First-principles data

Crystal & Symmetry & System & experimental value & Method & Remark & Result \\
\hline
HFeO$_{2}$ & Pmn2$_{1}$ & - & HFeO2 (goethite (α), Pnma): formation enthalpy = -559.3 kJ/mol (298 K) & WC & - & formation energy per atom -1.30 eV atom⁻¹ \\
ordered Ta$_{0.5}$Nb$_{0.5}$C & Cm & +0.5% uniaxial deformation along [001] & - & r2SCAN & - & density of states within about 0.4 eV of the Fermi energy 0.320 states/eV per atom \\
lead selenide PbSe & - & sheet, cell parameters taken from SnSe & - & PBEsol & - & lowest optical-branch frequency at the BZ center (negative for an imaginary mode) 38.92 cm⁻¹ \\
ZrGeSi$_{2}$O$_{8}$ & C2/m & ε$_{biax}$ = +2.4% in the (001) plane & - & LDA & - & calculated bandgap energy 2.75 eV \\
ordered Ga$_{0.5}$Al$_{0.5}$ & R$\bar{3}$m & -3% biaxial strain in (0001), no Poisson relaxation & - & PET-OMAD-S (machine-learned potential) & - & lowest optical-branch frequency at the BZ center (negative for an imaginary mode) 102.1 cm⁻¹ \\
2H-NbS$_{2}$ & P6$_{3}$/mmc & - & - & r2SCAN+D3(BJ) & - & elastic stiffness c33 52.00 GPa; elastic stiffness c44 6.89 GPa; Poisson's ratio from the Hill-averaged bulk and shear moduli 0.298 \\
FeCoNi2 & I-4m2 & - & - & r2SCAN & - & magnetic moment 1.52 μ_B/atom \\
GaAlAsBi & Pmm2 & +2% uniaxial deformation along [001] & - & PBE & - & lattice parameter along the a axis 4.268 Å; b-axis lattice constant 4.281 Å; c-axis lattice parameter 6.230 Å; D$_{calc}$ 5.553 g cm⁻³; average distance from each atom to its closest neighbor 2.599 Å; min. As–1NN distance 2.546 Å \\
Li$_{2}$Be$_{2}$AsSb & P$\bar{6}$m2 & - & - & SCAN & - & V/N 17.6 Å3/atom \\
In4Te2SeS & Cm & -2.25% biaxial strain in the (100) plane & - & PBE & - & calculated smallest valence-to-conduction band gap at the same k-point 0.583 eV \\
Ti$_{8}$CN$_{7}$ & Cmmm & - & - & r2SCAN & - & V/N 9.6 Å3/atom \\
cadmium manganese sulfide CdMn$_{4}$S$_{5}$ & R$\bar{3}$m & - & - & PW91 & - & density of states within about 0.2 eV of the Fermi energy 0.441 states/eV per atom; degree of spin polarisation around E$_{F}$ -13.61 %; highest spin moment of any atom 4.195 Bohr magnetons \\
CoC2N2S2 & - & sheet, +6% uniaxial strain in its plane, at right angles to a shortest lattice vector, other dimensions held & - & HSE03 & - & highest spin moment of any atom 0.930 Bohr magnetons \\
CdHg4Se5 & I-4m2 & - & - & RPBE & doubtful: it includes the strain energy of another functional's geometry & formation energy per atom -0.15 eV atom⁻¹ \\
zirconium tantalum fluoride ZrTaF$_{6}$ & Fm$\bar{3}$m & - & - & MACE-MPA-0 (machine-learned potential) & - & V/N 19.0 Å3/atom \\
hafnium phosphide HfP & P6$_{3}$/mmc & - & - & PBE & - & density of states within about 0.2 eV of the Fermi energy 0.489 states/eV per atom; mean Fermi speed 5.088 10⁵ m/s \\
HfZrGe$_{2}$O$_{8}$ & I$\bar{4}$ & ε$_{biax}$ = -3% in the (001) plane & - & MACE-MPA-0 (machine-learned potential) & - & E(ε) − E(0) 26.35 meV/atom; ⟨σ$_{∥}$⟩ (tension positive) -13.30 GPa \\
Ge7C & P-43m & - & - & SevenNet-l3i5 (machine-learned potential) & without LO-TO splitting & highest-frequency Γ mode without LO–TO splitting 504 cm⁻¹ \\
Ag3SBr & R32 & - & Ag3SBr (cubic anti-perovskite, Pm-3m): band gap = 0.97 eV (film, photothermal deflection spectroscopy) & HSE06 & - & calculated bandgap energy 1.14 eV \\
Mn$_{2}$IrPd intermetallic & C2/m & - & - & PW91 & - & calculated bandgap energy 0.00 eV \\
TiAl$_{3}$ intermetallic & P4/mmm & - & - & PBEsol & without LO-TO splitting & highest-frequency Γ mode without LO–TO splitting 290 cm⁻¹ \\
HfZrW2S8 & C2/m & - & - & PBE & - & density of states within about 0.4 eV of the Fermi energy 0.479 states/eV per atom \\
rock-salt YS & Fm$\bar{3}$m & - & volume = 20.65 Å³/atom (diffraction) & vdW-DF2 & - & V/N 22.8 Å3/atom \\
cesium rubidium tin iodide Cs$_{2}$RbSn$_{3}$I$_{9}$ & P$\bar{3}$m1 & - & - & r2SCAN & - & formation energy per atom -1.18 eV atom⁻¹ \\
Mo3VS7Se & Cm & +2.25% shear strain between [001] and [010] & - & PBE+D3(BJ) & doubtful & density of states within about 0.4 eV of the Fermi energy 0.257 states/eV per atom \\
YCrO3 & Pnma & +2.4% shear strain between [100] and [001] & - & PBEsol & not the ground state & magnetic moment 0.60 μ_B/atom \\
ordered Ta$_{0.4}$Nb$_{0.6}$C & R$\bar{3}$m & - & - & PET-OMAD-S (machine-learned potential) & - & lowest optical-branch frequency at the BZ center (negative for an imaginary mode) 74.77 cm⁻¹ \\
tantalum tungsten carbide TaWC$_{2}$ & R$\bar{3}$m & -0.8% uniaxial deformation along [1$\bar{1}$00] & - & PBE & - & density of states within about 0.2 eV of the Fermi energy 0.366 states/eV per atom; mean Fermi speed 7.667 10⁵ m/s; E(ε) − E(0) 0.997 meV/atom; σ$_{uniaxial}$ (tensile > 0) -3.862 GPa \\
zirconium nitride ZrN & P6$_{3}$/mmc & -0.5% uniaxial deformation along [0001] & - & SevenNet-l3i5 (machine-learned potential) & - & lowest optical-branch frequency at the BZ center (negative for an imaginary mode) 171.4 cm⁻¹ \\
ordered MgTe$_{0.25}$Se$_{0.75}$ & R3m & ε$_{biax}$ = -2% in the (0001) plane & - & LDA & - & directionally averaged hole effective mass (harmonic mean) 0.425 m_0; E(ε) − E(0) 5.779 meV/atom; ⟨σ$_{∥}$⟩ (tension positive) -1.706 GPa \\
cadmium selenide CdSe & - & sheet & - & LDA & - & average in-plane Young's modulus Y$_{2D}$ 25.01 N/m \\
sodium potassium sulfide Na$_{2}$KS$_{3}$ & Amm2 & - & - & PET-MAD-S 1.6 (machine-learned potential) & - & lowest optical-branch frequency at the BZ center (negative for an imaginary mode) 57.52 cm⁻¹ \\